Calculated properties

| formula | space group | case | method | remark | result | measured |
|---|---|---|---|---|---|---|
| CaAu₅Ge₂ | Immm, No. 71 | - | rev-vdW-DF2 | doubtful: it includes the strain energy of another functional's geometry | ΔHf -0.2 eV per atom | - |
| In₂SnTeO₈ | Cmmm, No. 65 | - | HSE | - | calculated minimum direct energy gap 2.446 eV; directionally averaged hole effective mass (harmonic mean) 1.529 m₀ | - |
| ScSiSe₃ | R3̄, No. 148 | free-standing 2D crystal, 4-layer slab | r²SCAN+D3(BJ) | - | cleavage energy Ecl 0.3 J/m^2 | - |
| ScZn₃AlO₆ | R3m, No. 160 | Al_Zn× (site 2 of 3), 33-atom supercell, referenced to the pure elements | HSE | doubtful: it includes the strain energy of another functional's geometry | defect formation energy -1.7 eV | - |
| Y2Pd2Ga | P4/mbm | (101) surface, 11.5 Å film | r²SCAN | - | average nearest-neighbor distance 2.728 Å; geometric slab thickness excluding atomic radii 10.71 Å; shortest interatomic distance 2.530 Å | - |
| Ag₇Al₃ | Pmm2, No. 25 | (110) face, film thickness 7.1 Å | r²SCAN | doubtful | density of states within about 0.2 eV of the Fermi energy 0.417 states/eV per atom | - |
| BaCoSi | P4/nmm, No. 129 | - | MACE-MPA-0 (machine-learned potential) | - | ΔHf -0.4 eV per atom | - |
| TaCo₂ | Fd3̄m, No. 227 | - | HSE | doubtful | net spin magnetic moment per cell 17.79 Bohr magnetons | - |
| D024 TiPt₃ | - | - | HISS | - | density of states within about 0.4 eV of the Fermi energy 0.218 states/eV per atom | - |
| Mg₂NiCu₃ | R3̄m, No. 166 | Ca_Mg, 1/8 substitution | GGA-PBEsol | - | density of states within about 0.4 eV of the Fermi energy 0.399 states/eV per atom | - |
| CoPtNiAl | R3m | (11-20) surface, 5.4 Å film | r²SCAN | - | density of states within about 0.2 eV of the Fermi energy 0.648 states/eV per atom; spin polarization near EF -55.78 %; largest single-site spin moment (m_max) 1.843 Bohr magnetons | - |
| Na2RaAs2 | I4/mmm | Si substituting for As, 1 in 18 | TM | doubtful: it includes the strain energy of another functional's geometry | energy of substitution 1.6 eV | - |
| VCrFe₂ | F4̄3m, No. 216 | Ru_Fe (next to 4 Cr and 4 Fe), 25% Ru doping | MN15-L | doubtful | density of states within about 0.4 eV of the Fermi energy 0.733 states/eV per atom; spin polarization near EF 19.97 %; net spin magnetic moment per cell 7.623 Bohr magnetons; largest single-site spin moment (m_max) 2.762 Bohr magnetons | - |
| CsLaTe₂ | R3̄m, No. 166 | - | r²SCAN | - | calculated minimum direct energy gap 2.435 eV | - |
| ScZr₄N₄ | I4/m, No. 87 | - | MS-B86bl | - | density of states within about 0.4 eV of the Fermi energy 0.356 states/eV per atom | - |
| HgZn₂Se₃ | Cc, No. 9 | - | OFR2 | - | calculated minimum direct energy gap 0.511 eV | - |
| Ag₂Cd₂Ga₂TeSe₅ | P1, No. 1 | - | HSE | - | calculated VBM–CBM gap 1.1 eV | - |
| Sc5AuCu4 | P4/mmm | - | optB88-vdW | doubtful: it includes the strain energy of another functional's geometry | ΔHf -0.5 eV per atom | - |
| AlBN₂ | P4̄m2, No. 115 | (100) face, film thickness 12.6 Å | GGA-PBEsol | - | ionization potential (IP) 5.6 eV | - |
| Mo2GaC MAX phase | P63/mmc | Ta substituting for Mo, 1 in 16 | r²SCAN | - | density of states within about 0.4 eV of the Fermi energy 0.548 states/eV per atom | - |
| MgHfAgZn | F4̄3m, No. 216 | - | optB86b-vdW | - | calculated VBM–CBM gap 0.0 eV | - |
| Ir2NiCu2Al5 | Amm2 | (010) surface, 4.2 Å film | r²SCAN | - | calculated VBM–CBM gap 0.0 eV | - |
| ZrSnSiGeO₈ | I4̄m2, No. 119 | - | HSE | - | atomic volume 11 Å³ per atom | - |
| Ti2IrSi2 | C2/m | Ru substituting for Ir, 1 in 6 | r²SCAN | - | a-axis length 9.711 Å; length of lattice vector b 3.869 Å; c 8.991 Å; average bond length at the dopant site (4 nearest neighbors) 2.344 Å; volume change per atom -0.035 % | - |
| Au₅Ag | Cmmm, No. 65 | - | SOGGA | - | density of states within about 0.2 eV of the Fermi energy 0.303 states/eV per atom | - |
| orthorhombic CuGeO₃ | - | Li_Ge, 1/6 substitution | rVV10 | not the ground state; doubtful: the moment doesn't fit the electron count, so bands are partly filled on this k-mesh | net spin magnetic moment per cell 5.151 Bohr magnetons; largest single-site spin moment (m_max) 0.578 Bohr magnetons | - |
| Magnéli phase Ti₆O₁₁ | P1̄, No. 2 | - | r²SCAN | - | a-axis length 5.558 Å; length of lattice vector b 7.114 Å; c 9.721 Å | a = 5.56 Å (on the paper's own axes) |
| Ba3GeO | Pnma | (100) surface, 11.3 Å film | sX-LDA | doubtful: the gap is so narrow that the bands may be crossed or inverted | calculated minimum direct energy gap 0.062 eV | Ba3GeO (Pnma): optical gap = 0.58 eV (at an unstated temperature, by diffuse reflectance, on a polycrystal) |
| MgRuAs | P6̄2m, No. 189 | (101̄0) face, film thickness 11.6 Å | GGA-PBEsol | - | electron work function 4.2 eV | - |
| MoW2Mn6Si3 | C2/m | - | HSEsol | - | K0 312 GPa | - |
| InGaO₃ II | - | Mo_Ga, 1/6 substitution | r²SCAN | doubtful: the moment doesn't fit the electron count, so bands are partly filled on this k-mesh | net spin magnetic moment per cell 2.875 Bohr magnetons; largest single-site spin moment (m_max) 1.634 Bohr magnetons | - |
| Sr₃RhN₃ | P6₃/m, No. 176 | - | LDA | - | density of states within about 0.4 eV of the Fermi energy 0.632 states/eV per atom | - |